When Mg2CdZnO4 [Pm] (+1.6% (001) biaxial strain, out-of-plane dimension fixed) is calculated with AM05, the computed direct band gap is 1.238 eV.
We ran PET-MAD-S 1.6 (machine-learned potential) on MgCuP [Pnma] (+3% shear strain between [100] and [001]) and found that its E_strain is 2.115 meV atom⁻¹ and its shear stress σs is 1.562 GPa.
We ran revPBE on rock-salt zirconium carbide and found that its average DOS within approximately ±0.2 eV of the Fermi level is 0.154 states/eV per atom and its average Fermi velocity is 5.633 10⁵ m/s.
When Pb3SnSe4 [P4/mmm] is calculated with GGA-PBE, the volume per atom is 29.5 Å^3/atom.
When GeSiO4 [P1] (P1 ordering, 50% unlike pairs) is calculated with GGA-PBE, the E_form is -2.20 eV/atom.
We ran GGA-PBEsol on NaIn [Fd-3m] and found that its frequency of the lowest Γ-point optical mode (negative values denote imaginary frequencies) is 102.9 cm⁻¹.
We ran MS2 on TaNbC2 [Imm2] and found that its average DOS within approximately ±0.2 eV of the Fermi level is 0.832 states/eV per atom and its average Fermi velocity is 3.169 10⁵ m/s.
We ran SCAN on TaNb3AsP3 [Cm] (remark: doubtful) and found that its average DOS within approximately ±0.2 eV of the Fermi level is 0.121 states/eV per atom.
When HfTiZr2O8 [P-42m] (+3% axial strain along [001] at fixed cross-section) is calculated with GGA-PBE (remark: doubtful), the electron effective mass m* is 2.46 m0.
We ran GGA-PBE on NaTaS3 [R3c] and found that its volumetric mass density is 4.603 g/cm3, its mean nearest-neighbor separation is 2.414 Å, its lattice parameter along the a axis is 6.686 Å, its unit cell dimension c is 16.78 Å and its average distance from the Na site to its 6 nearest neighbors is 2.913 Å.
We ran SevenNet-0 (machine-learned potential) on Cs2IBr [P4/mmm] and found that its G_Hill is 3.10 GPa, its E_VRH is 7.92 GPa, its second-order elastic constant C11 is 8.03 GPa, its second-order elastic constant C12 is 3.53 GPa, its second-order elastic constant C13 is 3.54 GPa and its second-order elastic constant C33 is 19.34 GPa.
We ran r²SCAN on AuSi2N3 [Cmc21] (biaxial ε∥ = +2.4%, (100) plane) and found that its computed direct band gap is 2.106 eV.
When a sheet of Sn2SSe is calculated with GGA-PBEsol, the electron effective mass m* is 0.13 m0.
We ran GGA-PBE on titanium orthosilicate [F-43m] (biaxial ε∥ = +0.75%, (001) plane) (remark: without LO-TO splitting) and found that its ω_max(Γ) is 1048 cm⁻¹.
When scandium aluminate [Cm] is calculated with rigid-ion Morse (force field), the bulk modulus B is 176 GPa. In the lab, ScAlO3 (orthorhombic perovskite, Pnma) shows a bulk modulus of 232 GPa (298 K).
When gamma-brass Co2Zn11 is calculated with GGA-PBEsol (remark: doubtful), the average DOS within approximately ±0.4 eV of the Fermi level is 0.413 states/eV per atom.
When trinickel aluminide [Fm-3m] (at a pressure of 3 GPa) is calculated with WC, the volume per atom is 10.9 Å^3/atom.
When zinc-blende niobium nitride is calculated with r²SCAN, the average DOS within approximately ±0.2 eV of the Fermi level is 0.679 states/eV per atom, the average Fermi velocity is 3.816 10⁵ m/s and the E − E_rocksalt is 241.6 meV atom⁻¹.
When cubic double perovskite BYNO (biaxial ε∥ = -0.5%, (111) plane) is calculated with r²SCAN, the volume per atom is 15.0 Å^3/atom. In the lab, unstrained Ba2YNbO6 (Fm-3m) shows a volume of 14.99 Å³/atom (diffraction).
When YIn2AlN4 [Pm] is calculated with LAK, the hole effective mass (harmonic mean over directions) is 1.496 m0.
We ran SevenNet-0 (machine-learned potential) on AgCuPdSn [Pm] (biaxial ε∥ = +1.2%, (100) plane) and found that its E_strain is 1.348 meV atom⁻¹ and its average in-plane normal stress (+ tensile, − compressive) is 1.043 GPa.
When KNaH2S2 [Pm] (biaxial ε∥ = -1%, (001) plane) is calculated with r²SCAN, the static dielectric constant ε0 is 10.9.
We ran PET-MAD-S 1.6+D3(BJ) (machine-learned potential) on SnSiGe2 [P3m1] ([11-20] axis strained uniaxially by +1.2%) and found that its frequency of the lowest Γ-point optical mode (negative values denote imaginary frequencies) is 41.93 cm⁻¹.
We ran PBE0@PBE on Ge5SiN8 [I-4] and found that its computed band gap Eg is 4.46 eV.